First-principles data

[HSEsol] Mg2LaZnAs3 in P6_3/mmc: theoretical bandgap energy = 1.00 eV
[HSE06+D3(BJ)] C6H10INO2 in P-1, under 8 GPa: theoretical bandgap energy = 5.01 eV
[HSEsol] Sc2Se3 (scandium(III) selenide) in Fddd, biaxially strained by -2% in the (001) plane: theoretical bandgap energy = 1.17 eV [observed: unstrained Sc2Se3 (Fddd): band gap 2.13 eV]
[GLLB-SC] SbF3 (antimony(III) fluoride) in P6_3, under 4 GPa: theoretical bandgap energy = 6.68 eV [observed: SbF3 (Ama2) at ambient pressure: optical gap 4.3 eV (UV-vis-NIR absorption edge)]
[HSE12s] YbHOSe in P2_1/m (remark: 4f levels left out): theoretical bandgap energy = 3.12 eV
[DFT-HSE06] HfZr2CrC4 in P-1, P-1 order: theoretical bandgap energy = 0.00 eV
[DFT (LDA)] NaSnF2Br in P2_1/m, lattice parameters set to NaSnF2Cl values: theoretical bandgap energy = 3.02 eV
[DFT-r2SCAN] Mg3Y3PtCu2 in P-62m, under 2 GPa: theoretical bandgap energy = 0.00 eV
[r²SCAN+rVV10] Ni2Te in Cmcm, on the lattice of Ni2Se: theoretical bandgap energy = 0.00 eV
[DFT (LDA)] SrB2O3F2 in P31m: theoretical bandgap energy = 7.62 eV
[DFT-r2SCAN] La2BiAs in P4/mmm: theoretical bandgap energy = 0.00 eV
[SG4] Pb3CdSe4 in I4/mmm, at 2 GPa: theoretical bandgap energy = 0.00 eV
[DFT-HSE06] PdCo3GeSi3 in R3: theoretical bandgap energy = 0.00 eV
[PBEsol+DMFT] defect chalcopyrite manganese gallium selenide, +1% uniaxial strain parallel to [001]: theoretical bandgap energy = 2.04 eV [observed: MnGa2Se4 (I-4): optical gap 2.5 eV (at 298 K, from a Tauc plot of absorption, on a single crystal)]
[HSEsol] CrAsSe4 in C2/m, parallel spin alignment: theoretical bandgap energy = 0.00 eV
[HSE06+D3(BJ)] C8H8P2Se2 in C2/c, under 3 GPa (remark: doubtful: the k-mesh, or the interpolation on it, may be too coarse): theoretical bandgap energy = 0.00 eV